* ordered Mg<sub>0.5</sub>Zn<sub>0.5</sub>O in R-3m, #166, uniaxial ε_[0001] = -2.25%, ε<sub>⊥</sub> = 0: GGA-PBEsol calculated VBM–CBM gap 2.72 eV; vs lab value: Mg0.5Zn0.5O (alloy): band gap 4.5 eV (film, metastable solid solution)
* ordered AlAs<sub>0.5</sub>P<sub>0.5</sub> in P-4m2, #115, +1.5% [001] uniaxial strain: PBE0@PBE calculated VBM–CBM gap 2.44 eV
* wurtzite AlAs in P6<sub>3</sub>mc, #186: HSE06@PBE calculated VBM–CBM gap 2.35 eV; vs lab value: AlAs (F-43m): band gap 2.16 eV
* LaSb<sub>2</sub> in Cmce, #64, (001)-plane biaxial strain: +2.4%: GGA-PBEsol calculated VBM–CBM gap 0.00 eV; vs lab value: unstrained LaSb2 (Cmce): band gap 0 eV (a metal, no gap)
* SiHfO<sub>4</sub> in Cmmm, #65: GW (G0W0 from PBE) calculated VBM–CBM gap 3.79 eV; vs lab value: SiHfO4 (amorphous): band gap 6.0 eV
* ordered GaTe<sub>0.5</sub>Se<sub>0.5</sub> in P3m1, #156, P3m1 ordered phase, 40% dissimilar pairs: HSE06@PBE calculated VBM–CBM gap 0.71 eV; vs lab value: GaTe0.5Se0.5 (alloy, monoclinic, C2/m): band gap 1.8 eV (nanostructure, photoluminescence)
* NbZrGe<sub>2</sub>O<sub>8</sub> in P-4m2, #115, pressure: 1.5 GPa: GGA-PBEsol calculated VBM–CBM gap 0.00 eV
* ordered ZrS<sub>1.5</sub>Se<sub>0.5</sub>, 2D sheet: GGA-PBEsol calculated VBM–CBM gap 0.67 eV
* ordered Hf<sub>0.25</sub>Zr<sub>0.25</sub>Ti<sub>0.5</sub>Se<sub>2</sub> in P422, #89: HSE06 calculated VBM–CBM gap 0.50 eV
* LaPb<sub>2</sub>TaO<sub>6</sub> in Pmm2, #25: HSE06 calculated VBM–CBM gap 2.81 eV
* InNO<sub>3</sub> in R3m, #160: PBE0@PBE calculated VBM–CBM gap 3.90 eV
* ordered Mg<sub>0.5</sub>Cd<sub>0.5</sub>Te in Pmn2<sub>1</sub>, #31, fixed MgZnTe<sub>2</sub> cell: vdW-DF calculated VBM–CBM gap 1.94 eV
* ordered SnS<sub>0.5</sub>Se<sub>0.5</sub> in Pmn2<sub>1</sub>, #31, biaxially strained by +2% in the (010) plane, cell otherwise fixed: GW (G0W0 from PBE) calculated VBM–CBM gap 1.15 eV
* PbTiO<sub>3</sub> in P4mm, #99: WC calculated VBM–CBM gap 1.65 eV
* Y<sub>2</sub>ScNb in Pmm2, #25: LDA calculated VBM–CBM gap 0.00 eV
* Nb<sub>3</sub>AsP<sub>2</sub> in Cm, #8, Cm ordered phase, 50% dissimilar pairs: LDA calculated VBM–CBM gap 0.00 eV
* ordered W<sub>0.5</sub>Mo<sub>0.5</sub>S<sub>2</sub>, 2D sheet, -1% in-plane biaxial strain: PBE0@PBE calculated VBM–CBM gap 3.12 eV
* CuVSSe in Pmm2: TPSS calculated VBM–CBM gap 0.00 eV
* alpha-cristobalite SiO2 in P41212, at 6 GPa: GGA-PBE calculated VBM–CBM gap 5.66 eV; vs lab value: SiO2 (P3121) at ambient pressure: band gap 8.6 eV (XPS valence edge plus core-level electron energy loss onset)
* rock-salt HfC in Fm-3m, -0.8% biaxial strain in the (001) plane: r²SCAN calculated VBM–CBM gap 0.00 eV
* Co<sub>3</sub>Zn<sub>2</sub>O<sub>8</sub> in P6<sub>3</sub>mc, #186: r²SCAN calculated VBM–CBM gap 0.44 eV
* MgCd2TeO6 in Fm-3m: LDA (VWN) calculated VBM–CBM gap 0.00 eV
* α-HgI<sub>2</sub>: LDA calculated VBM–CBM gap 0.89 eV; vs lab value: band gap 2.13 eV (tetragonal, 298 K)
* Cu2CdSiO4 in P-3m1: optB88-vdW calculated VBM–CBM gap 0.00 eV